First-principles data

When TaPd3Pt4 (I4/mmm) is calculated with DFT (r2SCAN), the volume is 15.3 Å3/atom.
We ran r²SCAN+rVV10 on CdI2-type germanium(IV) sulfide (spin-restricted) and found that its volume is 19.8 Å3/atom. As measured, GeS2 (I-42d) has a volume of 22.88 Å³/atom (diffraction).
We ran DFT (r2SCAN) on NaTiO(BO3) (Pnma) and found that its volume is 10.1 Å3/atom.
When rhombohedral LaCuO3 is calculated with DFT (PBEsol), the volume is 11.3 Å3/atom. In the lab, it shows a volume of 11.54 Å³/atom (diffraction).